Calculated properties

PBEsol run on TaWAl6 (C2/m) finished: density = 7.150 g/cm³, mean distance to the nearest neighbour = 2.690 Å, lattice constant a = 9.193 Å, lattice constant b = 3.865 Å, lattice constant c = 7.552 Å, β of the conventional cell = 114.2 °
r2SCAN run on Cs4TaSb3N8 (#81) finished: density = 5.940 g/cm³, mean distance to the nearest neighbour = 2.261 Å, lattice constant a = 6.240 Å, lattice constant c = 8.543 Å, mean distance from the Sb site to its 4 nearest neighbours = 1.984 Å
PBEsol run on LiGa3 intermetallic (#221) finished: density = 5.646 g/cm³, mean distance to the nearest neighbour = 2.822 Å, lattice constant a = 3.991 Å, mean distance from the Li site to its 12 nearest neighbours = 2.822 Å
r2SCAN run on Hf2Co intermetallic (#140) finished: density = 12.94 g/cm³, mean distance to the nearest neighbour = 2.676 Å, lattice constant a = 6.222 Å, lattice constant c = 5.514 Å, mean distance from the Hf site to its 15 nearest neighbours = 3.131 Å
rev-vdW-DF2 run on As (Imma) finished: density = 5.732 g/cm³, mean distance to the nearest neighbour = 2.520 Å, lattice constant a = 3.763 Å, lattice constant b = 5.513 Å, lattice constant c = 4.185 Å, mean distance from the As site to its 3 nearest neighbours = 2.609 Å [experiment: As (gray arsenic (α), R-3m): density = 5.73 g/cm³]
PBEsol run on MgSnZnSe3 (P3m1) finished: density = 5.689 g/cm³, mean distance to the nearest neighbour = 2.740 Å, lattice constant a = 3.929 Å, lattice constant c = 9.723 Å, mean distance from the Mg site to its 6 nearest neighbours = 2.746 Å
r2SCAN run on zirconium palladium antimonide ZrPd2Sb (#194) finished: density = 9.458 g/cm³, mean distance to the nearest neighbour = 2.750 Å, lattice constant a = 4.450 Å, lattice constant c = 8.720 Å, mean distance from the Pd site to its 11 nearest neighbours = 2.880 Å
PBEsol run on CoPt4Cu3 intermetallic (#156) finished: density = 16.00 g/cm³, mean distance to the nearest neighbour = 2.585 Å, lattice constant a = 2.683 Å, lattice constant c = 17.15 Å, mean distance from the Pt site to its 12 nearest neighbours = 2.689 Å
r2SCAN run on yttrium gallium germanide YGaGe (#194) finished: density = 6.237 g/cm³, mean distance to the nearest neighbour = 2.663 Å, lattice constant a = 4.187 Å, lattice constant c = 8.109 Å, mean distance from the Ga site to its 3 nearest neighbours = 2.418 Å
r2SCAN run on AlB2Sb3 (P63mc) finished: density = 5.286 g/cm³, mean distance to the nearest neighbour = 2.351 Å, lattice constant a = 3.890 Å, lattice constant c = 19.84 Å, mean distance from the Sb site to its first shell of neighbours = 2.346 Å
PBEsol run on Cs2AgBiCl6 double perovskite (Fm-3m) finished: density = 4.344 g/cm³, mean distance to the nearest neighbour = 2.873 Å, lattice constant a = 10.67 Å, mean distance from the Bi site to its 6 nearest neighbours = 2.696 Å [experiment: a = 10.793 Å (293 K, diffraction)]
PBEsol run on chromium iron sulfide Cr3FeS4 (#121) (remark: doubtful) finished: density = 3.959 g/cm³, mean distance to the nearest neighbour = 2.223 Å, lattice constant a = 5.229 Å, lattice constant c = 10.44 Å, mean distance from the Cr site to its 4 nearest neighbours = 2.291 Å
PBEsol run on EuHg intermetallic (#221), started as Pnma finished: density = 10.70 g/cm³, mean distance to the nearest neighbour = 3.288 Å, lattice constant a = 3.796 Å, shortest distance from Hg to another atom = 3.288 Å [experiment: a = 3.88 Å (diffraction)]
PBEsol run on sodium iron tin sulfide Na2FeSnS4 (#42) finished: density = 2.969 g/cm³, mean distance to the nearest neighbour = 2.403 Å, lattice constant a = 7.733 Å, lattice constant b = 7.734 Å, lattice constant c = 13.05 Å, mean distance from the Na site to its 4 nearest neighbours = 2.723 Å
r2SCAN run on tantalum oxide TaO (#129) finished: density = 14.24 g/cm³, mean distance to the nearest neighbour = 2.192 Å, lattice constant a = 2.856 Å, lattice constant c = 5.634 Å, mean distance from the Ta site to its 6 nearest neighbours = 2.338 Å
HSE06 run on Hg3Zn3S2Se4 (#8) finished: density = 6.501 g/cm³, mean distance to the nearest neighbour = 2.457 Å, lattice constant a = 15.33 Å, lattice constant b = 4.128 Å, lattice constant c = 9.868 Å, β of the conventional cell = 105.5 °
r²SCAN+rVV10 run on CSe2 (#205) finished: density = 5.480 g/cm³, mean distance to the nearest neighbour = 2.405 Å, lattice constant a = 5.906 Å, shortest distance from C to another atom = 2.466 Å
r2SCAN run on AuCuAs2O2Se2 (#115) finished: density = 7.989 g/cm³, mean distance to the nearest neighbour = 2.388 Å, lattice constant a = 3.675 Å, lattice constant c = 9.240 Å, mean distance from the As site to its 4 nearest neighbours = 2.137 Å
r2SCAN run on Sc4TiMnCu6 (P-3m1) finished: density = 5.800 g/cm³, mean distance to the nearest neighbour = 2.657 Å, lattice constant a = 5.154 Å, lattice constant c = 8.261 Å, mean distance from the Cu site to its 12 nearest neighbours = 2.784 Å
r²SCAN+D3(BJ) run on ordered AlSe0.75S0.25 (#156) finished: density = 3.257 g/cm³, mean distance to the nearest neighbour = 2.407 Å, lattice constant a = 3.693 Å, mean distance from the Al site to its 4 nearest neighbours = 2.449 Å
r2SCAN run on ScAuGa (P-62m) finished: density = 9.460 g/cm³, mean distance to the nearest neighbour = 2.738 Å, lattice constant a = 7.312 Å, lattice constant c = 3.544 Å, shortest distance from Au to another atom = 2.667 Å
r2SCAN run on ordered Ba0.75Ca0.25O (#65) finished: density = 5.511 g/cm³, mean distance to the nearest neighbour = 2.622 Å, lattice constant a = 7.616 Å, lattice constant b = 10.73 Å, lattice constant c = 3.805 Å, mean distance from the Ba site to its 6 nearest neighbours = 2.726 Å
HSE06 run on Li2SiWO6 (#146) finished: density = 5.503 g/cm³, mean distance to the nearest neighbour = 1.845 Å, lattice constant a = 4.887 Å, lattice constant c = 14.09 Å, mean distance from the W site to its 6 nearest neighbours = 1.912 Å
HSE06 run on sodium lead lanthanum bromide NaPbLaBr6 (#143) finished: density = 5.336 g/cm³, mean distance to the nearest neighbour = 3.072 Å, lattice constant a = 8.074 Å, lattice constant c = 4.677 Å, mean distance from the Pb site to its 9 nearest neighbours = 3.232 Å
r²SCAN+rVV10 run on palladium aluminum fluoride PdAlF6 (#12) finished: density = 4.429 g/cm³, mean distance to the nearest neighbour = 1.830 Å, lattice constant a = 4.882 Å, lattice constant b = 8.132 Å, lattice constant c = 4.860 Å, β of the conventional cell = 106.0 °
r2SCAN run on yttrium bismuth telluride Y2BiTe (#123) finished: density = 7.018 g/cm³, mean distance to the nearest neighbour = 3.119 Å
r2SCAN run on TaTiW2Co8 intermetallic (#156) finished: density = 12.43 g/cm³, mean distance to the nearest neighbour = 2.443 Å, lattice constant a = 4.655 Å, lattice constant c = 7.606 Å, mean distance from the Ti site to its 16 nearest neighbours = 2.752 Å
PBEsol run on TaCu intermetallic (#123) finished: density = 13.89 g/cm³, mean distance to the nearest neighbour = 2.733 Å, lattice constant a = 2.767 Å, lattice constant c = 3.817 Å, shortest distance from Cu to another atom = 2.733 Å
PBEsol run on MnCdZn2 intermetallic (#139) finished: density = 8.120 g/cm³, mean distance to the nearest neighbour = 2.733 Å, lattice constant a = 4.120 Å, lattice constant c = 7.183 Å, mean distance from the Zn site to its 12 nearest neighbours = 2.793 Å
r2SCAN run on molybdenum ruthenium nickel silicide MoRu3NiSi7 (#25) finished: density = 6.132 g/cm³, mean distance to the nearest neighbour = 2.405 Å, lattice constant a = 3.744 Å, lattice constant b = 8.109 Å, lattice constant c = 5.837 Å, mean distance from the Ru site to its 8 nearest neighbours = 2.460 Å
HSE06 run on Rb2Ge2Se5 (#14) finished: density = 3.597 g/cm³, mean distance to the nearest neighbour = 2.571 Å, lattice constant a = 10.35 Å, lattice constant b = 10.33 Å, lattice constant c = 24.62 Å, β of the conventional cell = 93.90 ° [experiment: Rb2Ge2Se5 (phase not stated): density = 4.04 g/cm³ (calculated from X-ray cell)]
r2SCAN run on SnCdSSe (P2/m) finished: density = 5.934 g/cm³, mean distance to the nearest neighbour = 2.837 Å, lattice constant a = 7.009 Å, lattice constant b = 4.094 Å, lattice constant c = 7.086 Å, β of the conventional cell = 109.7 °